Calculated properties

[PBEsol+DMFT] hexagonal manganese nickel silicide (Mn2Ni3Si) in P63/mmc, point defect Zn_Si, 1 of 6 replaced: largest screened d-shell local moment in the paramagnetic phase = 3.651 Bohr magnetons, largest instantaneous d-shell magnetic moment = 3.785 Bohr magnetons
[DFT (r2SCAN)] Sr2Ga3 in Cmcm, (001) surface, 8.6 Å film: γ_surf = 0.9 J m⁻²
[HSE06+D3] InGa2Te2Se in Cm, sheet, 1 layer: EA = 3.4 eV
[HSE12s] Y7ScSi8 in C2/m, close pair (remark: doubtful: it includes the strain energy of another functional's geometry): pair interaction energy (negative = attractive) = -0.034 eV
[DFT (LDA)] ZrIrSb in P-42m: D(E) averaged from about 0.4 eV below to about 0.4 eV above EF = 0.338 states/eV per atom
[N12] tetragonal ordered PbS0.2Se0.8 in I4/m: theoretical direct gap Eg,dir = 0.479 eV
[hybrid DFT (HSE06)] hexagonal Ti-Ni-Al compound Ti2NiAl3(10-10) in P63/mmc, 8.8 Å thick (remark: doubtful): work function = 4.0 eV
[r²SCAN+SOC] orthorhombic rubidium lithium fluoride (RbLi2F3) in Immm, (1 0 0) surface, 9.6 Å thick: EA = 0.5 eV
[r²SCAN+D3(BJ)] monoclinic hafnium zirconium titanium telluride (Hf2ZrTiTe8) in C2/m, nanosheet, 1-layer-thick film (remark: doubtful): work function = 4.9 eV
[hybrid DFT (HSE06)] monoclinic strontium hafnium lead oxide (Sr2HfPbO6) in P21/c, (0 1 0) surface, 11.8 Å thick: theoretical direct gap Eg,dir = 3.393 eV
[r²SCAN+rVV10] wurtzite aluminum arsenide in P63mc: volume = 23 Å³/atom; vs measured: AlAs (F-43m): volume = 22.67 Å³/atom (diffraction)
[DFT (r2SCAN)] monoclinic LaMnOTe2 in C2/m, point defect I_Te (3-fold site), 1 of 12 replaced (remark: not the ground state): D(E) averaged from about 0.4 eV below to about 0.4 eV above EF = 0.213 states/eV per atom, net magnetic moment of the simulation cell (spin only) = 25.67 Bohr magnetons, highest spin magnetic moment among all atomic sites = 4.180 Bohr magnetons
[PBEsol+D3] monoclinic cadmium mercury zinc telluride (Cd4HgZnTe6) in Cm, neutral point defect Zn_Te (site 5 of 6), 36 atoms per supercell, pure elements as reference (remark: doubtful: it includes the strain energy of another functional's geometry): energy of formation = 3.4 eV
[hybrid DFT (HSE06)] orthorhombic ordered PtGe0.5Sn0.5(0 0 1) in Pmmn, 13.7 Å thick: theoretical VBM–CBM gap = 0.0 eV
[DFT (LDA)] Mn2As2Se5S3 in P1 (remark: doubtful: it includes the strain energy of another functional's geometry): mixing energy relative to MnAsSe4 and MnAsS4 in the C2/m structure = 8.573 meV/atom
[DFT (r2SCAN)] Ta3Nb4Mn in P4/mmm, (110) surface, 9.1 Å film (remark: doubtful: the cells may be in different spin or electronic states, so their differences needn't come from the stated change): γ_surf = 2.4 J m⁻²
[LDA (VWN)] cubic Rh-In compound Rh7In in Fm-3m: D(E) averaged from about 0.4 eV below to about 0.4 eV above EF = 1.115 states/eV per atom
[hybrid DFT (HSE06)] monoclinic BaCoTe2O8(1 0 0) in C2/m, 8.5 Å thick: valence band maximum below the vacuum level = 7.1 eV
[PET-OMat-S (machine-learned potential)] orthorhombic strontium hafnium nitride (SrHf2N3) in Immm, neutral point defect V_Sr, 30 atoms per supercell, pure elements as reference: energy of formation = 0.9 eV
[HISS] orthorhombic ordered CdS0.6Te0.4(1 0 0) in Imm2, 8.6 Å thick: theoretical VBM–CBM gap = 2.8 eV; vs measured: CdS0.6Te0.4 (alloy): optical gap = 1.54 eV (film, direct allowed transition, Tauc plot)
[r²SCAN+D3(BJ)] rhombohedral titanium vanadium oxide (TiVO3) in R32, neutral point defect Va_V, 40 atoms per supercell, pure elements as reference: energy of formation = 2.6 eV
[DFT (LDA)] orthorhombic BaPd2PSb in Fmmm, point defect Se_P, 1 of 6 replaced: D(E) averaged from about 0.4 eV below to about 0.4 eV above EF = 0.429 states/eV per atom
[DFT-PBEsol] Zr6IrSb2 in P31m, neutral Sb vacancy, 27-atom cell, from the pure elements: energy of formation = 4.5 eV
[PET-OMat-S (machine-learned potential)] monoclinic Ca-Ga-Al compound Ca2GaAl2 in C2/m: volume = 24 Å³/atom
[DFT (r2SCAN)] triclinic Mg4ZnSTe2Se2 in P1: volume = 27 Å³/atom
[hybrid DFT (HSE06)] SnGeBi4Te8 in P2/m, sheet, 1 layer: valence band maximum below the vacuum level = 5.2 eV
[DFT (r2SCAN)] tetragonal Y-Cu-Al compound Y2CuAl7 in P4mm: lattice parameter along the a axis = 4.142 Å, unit-cell parameter c = 10.98 Å
[hybrid DFT (HSE06)] monoclinic Pt-Ni compound Pt2Ni5(0 0 1) in C2/m, 11.3 Å thick (remark: doubtful): work function = 4.1 eV
[DFT (r2SCAN)] monoclinic zirconium niobium boride (ZrNbB2) in C2, point defect C_B (9-fold site), 1 of 14 replaced: lattice parameter along the a axis = 3.404 Å, b = 9.166 Å, unit-cell parameter c = 3.167 Å, average distance from the dopant site to its 2 nearest neighbors = 1.790 Å, atomic volume change ΔΩ/Ω0 = -0.809 %
[DFT (r2SCAN)] scheelite gadolinium niobate(0 0 1), 5.5 Å thick: net magnetization = 1.2 μ_B/atom
[DFT-PBEsol] tetragonal Pt-Cu-Al compound Pt3CuAl2 in P4/mmm (remark: without LO-TO splitting): highest Γ-point phonon frequency = 369 1/cm
[DFT-PBEsol] monoclinic ordered Ga0.5Al0.5P(0 0 1) in P2/m, 19.4 Å thick: γ_surf = 0.4 J m⁻²